First-principles data

TiBaO3 (C2/c), (110) slab, 15.1 Å thick film
functional: HISS+SOC
theoretical direct gap E_g,dir: 5.966 eV
measured: bulk TiBaO3 (tetragonal, P4mm): smallest direct gap 3.13 eV (single crystal, 298 K, from k^2 extrapolation, optical absorption edge)

In10N2As5PSb2 (Pm)
functional: HSE
theoretical energy gap: 0.00 eV

Al2VTi3C2 (P-3m1)
functional: HSE
C33: 311.8 GPa
C44: 130.1 GPa
Hill-averaged Poisson ratio: 0.185

CuB2C8N8, sheet
functional: GGA-PBEsol
E_f: 0.41 eV per atom

α-ZrNCl (Pmmn), sheet, 1 layer
functional: GW (G₀W₀@r²SCAN)
theoretical energy gap: 3.44 eV
measured: bulk ZrNCl (R-3m): band gap 2.5 eV

Ta2ZrK3O9 (P-3m1), neutral missing potassium atom (site 2 of 2), supercell of 45 atoms
functional: r²SCAN
average outward movement of the atoms coordinating the defect site: 0.043 angstrom
greatest distance moved by any host atom: 0.048 angstrom

Ca3LaZn8 (P3), neutral Zn vacancy (site 3 of 4), 36-atom cell
functional: GGA-PBEsol
density of states within about 0.4 eV of the Fermi energy: 0.514 states/eV per atom

AgMg3Ba4 (P4/mmm), (110) slab, 8.9 Å thick film
functional: HISS
work function Φ: 2.50 eV